Calculated properties

| formula | space group | theory | remark | result | expt. |
|---|---|---|---|---|---|
| Al1 Ga3 N4 | No. 6 | HSE06 | - | calculated minimum direct energy gap 3.73 eV; calculated band gap with SOC 3.73 eV; theoretical density 5.45 g/cc; formation energy with respect to competing phases 4 meV per atom | Al1 Ga3 N4 (alloy, P63mc): band gap = 3.95 eV (film, 106 nm, 300 K, spectroscopic ellipsometry) |
| CsNdZnTe3 | Cmcm | HSE06 | 4f levels left out | calculated minimum direct energy gap 2.05 eV | - |
| chalcopyrite silver selenogallate | - | HSEsol | - | calculated minimum direct energy gap 1.35 eV; theoretical density 5.77 g/cc; formation energy with respect to competing phases -60 meV per atom | band gap = 1.83 eV (chalcopyrite, 300 K), density = 5.84 g/cm³ (chalcopyrite, X-ray) |
| Ca2ZnSe2S | Cmc21 | HSE06 | - | calculated minimum direct energy gap 3.28 eV; theoretical density 3.33 g/cc; formation energy with respect to competing phases 143 meV per atom | - |
| Ge1 Se6 Si2 | No. 15 | HSE06 | - | calculated minimum direct energy gap 2.08 eV | - |
| Mo1 O12 P3 Ti1 | No. 9 | HSE06 | - | calculated minimum direct energy gap 1.82 eV | - |
| Ga1 O3 Si1 | No. 15 | r²SCANh | - | calculated minimum direct energy gap 5.48 eV; theoretical density 3.23 g/cc; formation energy with respect to competing phases 60 meV per atom | - |
| Al1 Cd1 Sb1 Se1 | No. 160 | HSE06 | - | calculated minimum direct energy gap 1.03 eV; theoretical density 4.85 g/cc | - |
| alpha-quartz beryllium difluoride | No. 152 | r²SCAN0 | - | calculated minimum direct energy gap 12.35 eV; theoretical density 2.41 g/cc; formation energy with respect to competing phases -2105 meV per atom | BeF2 (amorphous, glass): density = 1.99 g/cm³ |
| F6 In2 Mn1 | No. 2 | HSE06 | - | calculated minimum direct energy gap 3.81 eV; calculated band gap with SOC 3.57 eV | - |
| cesium trifluoromethanolate | No. 14 | HSE06+D3 | - | calculated minimum direct energy gap 8.03 eV; theoretical density 3.35 g/cc; formation energy with respect to competing phases -21 meV per atom | - |
| Cu2 Se3 Si1 | No. 9 | HSE06 | - | calculated minimum direct energy gap 1.40 eV; calculated band gap with SOC 1.36 eV | - |
| dolomite-type SrSn(BO3)2 | - | HSE06 | - | calculated minimum direct energy gap 6.29 eV | - |
| Ba1 Te4 Y2 | No. 62 | HSE06 | - | calculated minimum direct energy gap 1.47 eV | - |
| ZrSi2O6 | C2/c | HSE06 | - | calculated minimum direct energy gap 5.92 eV | - |
| Nb1 O4 Zr1 | No. 12 | HSE06 | - | calculated minimum direct energy gap 1.36 eV | - |
| PbPo | Fm-3m | HSE06 | - | calculated minimum direct energy gap 0.68 eV; calculated band gap with SOC 0.00 eV; theoretical density 9.43 g/cc; formation energy with respect to competing phases -153 meV per atom | density = 9.6 g/cm³ (halite) |
| scandium sulphate | No. 167 | HSE06 | - | calculated minimum direct energy gap 6.60 eV | - |
| Na2 O2 Pt1 | No. 71 | HSE06 | - | calculated minimum direct energy gap 3.25 eV | - |
| calcium pyrotantalate | No. 227 | HSE06 | - | calculated minimum direct energy gap 3.79 eV | - |
| Bi2 Mg1 O6 Sn1 | No. 146 | HSE06 | - | calculated minimum direct energy gap 4.48 eV | - |
| Ni3Fe2(SeO3)6·2H2O | No. 2 | r²SCAN+U | - | calculated minimum direct energy gap 2.27 eV | - |
| Sc2V4O9 | P-3c1 | HSE06 | - | calculated minimum direct energy gap 2.51 eV | - |
| chalcopyrite copper aluminium ditelluride | - | B3LYP | - | calculated minimum direct energy gap 2.29 eV; calculated band gap with SOC 2.09 eV; theoretical density 4.94 g/cc; formation energy with respect to competing phases -89 meV per atom | band gap = 2.06 eV (approximate), band gap = 2.06 eV, density = 5.47 g/cm³ (chalcopyrite, 298 K) |
| wurtzite magnesium selenide | - | HSE06 | - | calculated minimum direct energy gap 3.60 eV; theoretical density 3.25 g/cc; formation energy with respect to competing phases -698 meV per atom | MgSe (cubic): density = 4.2 g/cm³; MgSe (zincblende, F-43m): band gap = 4.0 eV |
| Bi14WO24 | P1 | r²SCANh | - | calculated minimum direct energy gap 3.93 eV; calculated band gap with SOC 3.54 eV; theoretical density 8.71 g/cc; formation energy with respect to competing phases 6 meV per atom | - |
| K1 Li1 O1 | No. 64 | HSE06 | - | calculated minimum direct energy gap 4.13 eV | - |
| monoclinic rubidium tantalate | No. 12 | HSE06 | - | calculated minimum direct energy gap 5.27 eV | - |
| C1 Ca2 F2 N2 | No. 164 | HSE06 | - | calculated minimum direct energy gap 5.44 eV | - |
| Ag2 Hg1 S1 Si1 Te3 | No. 8 | HSE06 | - | calculated minimum direct energy gap 1.12 eV | - |
| As1 Be1 P1 Si1 | No. 9 | r²SCAN+rVV10 | - | calculated minimum direct energy gap 1.29 eV | - |
| Ba1 S1 Se2 | No. 4 | HSE06 | - | calculated minimum direct energy gap 2.08 eV | - |